Calculated properties

At the DFT-PBE level, Magnéli phase tetravanadium heptoxide shows a calculated band gap of 0.00 eV. In the lab, it shows a band gap of 0.15 eV. According to MS2, cubic barium titanate has a calculated band gap of 2.11 eV. In experiments on it, the band gap is 3.41 eV (thermal gap from high-temperature equilibrium conductivity (above 600 C), conductivity minimum vs PO2). According to G0W0 from PBE, monoclinic Li2WO3(TeO3) (space group P2_1/c) (based on the r2SCAN crystal structure) has a calculated band gap of 5.57 eV. At the MS2 level, orthorhombic CsPbBr3 (space group Pnma) shows a calculated band gap of 2.11 eV. According to QSGW, cubic cesium lead chloride (at the r2SCAN+rVV10 geometry) has a calculated band gap of 4.58 eV. At the evGW0 level, wolframite-type magnesium tungstate (based on the r2SCAN crystal structure) shows a calculated band gap of 5.70 eV. In experiments on it, the band gap is 4.06 eV (wolframite, monoclinic). According to optB88-vdW, spinel cadmium chromium sulfide (space group Fd-3m) has a calculated band gap of 0.50 eV. As measured, CdCr2S4 (Fd-3m) has an optical gap of 1.57 eV (optical absorption edge at room temperature). At the CAM-B3LYP level, orthorhombic TbScO3 (terbium scandate) (space group Pnma) (based on the r2SCAN crystal structure) (remark: 4f levels left out) shows a calculated band gap of 9.58 eV. In experiments on TbScO3 (Pnma), the band gap is 5.61 eV (film, ellipsometry).